{"formula": "Bi2SO5", "sg": "P1", "case": "at a pressure of 5 GPa", "xc": "SevenNet-l3i5 (machine-learned potential)", "cell volume per atom [Å^3/atom]": 13}
{"formula": "ZnCdHg3S2Te3", "sg": "Pm", "case": "-0.5% biaxial strain in the (001) plane", "xc": "r2SCAN", "cell volume per atom [Å^3/atom]": 30}
{"formula": "LuCuHgAs2", "sg": "P3m1", "xc": "r2SCAN", "cell volume per atom [Å^3/atom]": 22}
{"formula": "UCuGa", "sg": "P63/mmc", "xc": "PBEsol", "cell volume per atom [Å^3/atom]": 17}
{"formula": "Cr2TiTaN4", "sg": "Cm", "xc": "PBEsol", "cell volume per atom [Å^3/atom]": 9}
{"formula": "AgNaIn2S4", "sg": "I-42m", "xc": "PET-OMat-S (machine-learned potential)", "cell volume per atom [Å^3/atom]": 26}
{"formula": "C3H12GaN", "sg": "R3m", "measured": "volume 9.78 Å³/atom (150 K, diffraction)", "xc": "rVV10", "cell volume per atom [Å^3/atom]": 9}
{"formula": "CoSc2O", "sg": "R-3m", "case": "uniaxially strained by -2% along [0001]", "xc": "r2SCAN+rVV10", "cell volume per atom [Å^3/atom]": 13}
{"formula": "Nb2MoWPt2Al10", "sg": "Fmm2", "case": "at a pressure of 7.5 GPa", "xc": "r2SCAN", "cell volume per atom [Å^3/atom]": 15}
{"formula": "β-SnSe", "case": "uniaxially strained by +2% along [001]", "measured": "unstrained SnSe (Fm-3m): volume 27.27 Å³/atom (diffraction)", "xc": "r2SCAN+rVV10", "cell volume per atom [Å^3/atom]": 27}
{"formula": "MgZn6Se5Te2", "sg": "R3m", "case": "(0001) in-plane biaxial strain of +1.6%", "xc": "r2SCAN", "cell volume per atom [Å^3/atom]": 25}
{"formula": "RhCd3Cu4", "sg": "I4/mmm", "xc": "HSE06", "cell volume per atom [Å^3/atom]": 15}
{"formula": "MoCo2Al", "sg": "Fm-3m", "case": "all spins aligned parallel", "xc": "PBEsol", "cell volume per atom [Å^3/atom]": 12}
{"formula": "TiW3Si2C6", "sg": "P3m1", "xc": "MACE-MPA-0 (machine-learned potential)", "cell volume per atom [Å^3/atom]": 12}
{"formula": "AgTaI6", "sg": "C2/m", "xc": "HSE06+D3", "cell volume per atom [Å^3/atom]": 39}
{"formula": "La2Cu2AlGa5", "sg": "Amm2", "case": "-2.4% uniaxial strain along [001]", "xc": "PET-OMat-S (machine-learned potential)", "cell volume per atom [Å^3/atom]": 19}